- Ga2Al2GeO8 [C2/m], (001) surface, 22.9 Å film: SevenNet-l3i5 (machine-learned potential) E_surf 1.2 J/m2
- Sb2S3 [Pnma, No. 62]: PBE+D3(BJ) calculated density 4.819 g/cm3, ⟨d_NN⟩ 2.544 Å, unit cell dimension a 11.16 Å, unit cell dimension b 3.841 Å, unit cell dimension c 10.92 Å, mean shortest distance from S to any other atom 2.549 Å [measured: density 4.5 g/cm³ (stibnite, specific gravity), a = 11.282, b = 3.83, c = 11.225 Å (diffraction, on the paper's own axes)]
- α-GeSe [Pnma, No. 62], free-standing 2D crystal, thickness 1 layer: r²SCAN+rVV10 conduction band minimum below the vacuum level 3.4 eV [measured: GeSe (Pnma): electron affinity 4.27 eV (ionisation energy less the band gap)]
- TiMoTe3Se, sheet: HSE06 hybrid DFT calculated band gap E_g 0.0 eV
- Zr2Sn2S5Se3 [Cm, No. 8], P-on-S substitution (site 2 of 3), site fraction 1/10: DFT (PBEsol) substitution energy 2.3 eV
- Li4Cl3Br [C2/m, No. 12]: DFT (PBE) (remark: doubtful) direction-averaged hole mass m_h (harmonic mean) 1.043 mₑ
- MnP-type CrP [Pnma, No. 62], (001) facet, 11.8 Å thick: PET-OMat-S (machine-learned potential) E_surf 2.1 J/m2
- Pb2GeSi3C3Sn3 [Cm, No. 8]: MS2 (remark: doubtful) density of electronic states g(E) within roughly 0.4 eV on either side of the Fermi level 0.224 states/eV per atom